DFT results

formula	symmetry	system	theory	remark	volume per atom [Å3/atom]	measured
MgBi2O6	P42/mnm	-	N12	-	12.7	-
Ti2VAu	Ama2	-	r²SCAN	-	15.6	-
TaNb3Ru6	Amm2	-	r²SCAN	-	15.6	-
CoPt3O6	Cmmm	at 4 GPa	MS1	not the ground state	11.0	-
IrRhAgGa	F-43m, cubic	-	r²SCAN	-	14.6	-
PdNi<sub>2</sub>InSb	P3m1, trigonal	at 2.5 GPa	r²SCAN	-	16.1	-
ordered HgS<sub>0.25</sub>Se<sub>0.5</sub>Te<sub>0.25</sub>	Pmm2, orthorhombic	-	PET-OMAD-S (machine-learned potential)	-	29.2	-
Rb<sub>3</sub>CuI<sub>2</sub>	Immm, orthorhombic	+1% biaxial strain in the (001) plane	HSE	-	51.2	-
Sn<sub>8</sub>PbGe	P4/m, tetragonal	-	MS-PBEl	-	26.4	-
CaF2-type platinum dialuminide	-	+1.2% uniaxial strain along [111]	rVV10+SOC	-	17.8	unstrained PtAl2 (Fm-3m): volume 17.20 Å³/atom (diffraction)
Cd3ZnSe4	I-42m	-	LDA	-	26.0	-
VPd	P4/nmm, tetragonal	-	GGA-PBEsol	-	13.9	-
ordered CdS<sub>0.5</sub>Se<sub>0.25</sub>Te<sub>0.25</sub>	I-42m, tetragonal	-	GGA-PBEsol	-	27.7	-
orthorhombic ZnSiN2	Pna21	+1% biaxial strain in the (001) plane	r²SCAN	-	10.4	-
Ni4Au	R-3m	at 6 GPa	HSEsol	doubtful: the cell isn't fully relaxed	12.0	-
tau-MnAl	P4/mmm	+1% uniaxial strain along [100]	GGA-PBEsol	-	12.8	-
B2PAs	P-4m2	at 12 GPa	r2SCAN+D3(BJ)	-	11.7	-
BeAgAuGeS<sub>4</sub>	I-4, tetragonal	-	CAM-B3LYP+SOC	-	20.0	-
HfTi<sub>2</sub>InC	P4/mmm, tetragonal	-	PET-OMat-S (machine-learned potential)	-	16.4	-
Y5ScSe3S3	Cm	-	r2SCAN+rVV10	-	21.9	-
Be<sub>3</sub>MgTe<sub>4</sub>	P-43m, cubic	-	SCAN0	-	24.8	-
Zr<sub>5</sub>Ru<sub>3</sub>	P4/mmm, tetragonal	-2.25% uniaxial strain along [110]	r2SCAN+SOC	-	18.5	-
CaTlSbBr<sub>2</sub>Cl<sub>4</sub>	C2, monoclinic	+1.5% uniaxial strain along [001]	r²SCAN	-	34.4	-
NaAg<sub>4</sub>Br<sub>5</sub>	I4/mmm, tetragonal	+0.8% biaxial strain in the (001) plane	GFN1-xTB (tight binding)	-	25.1	-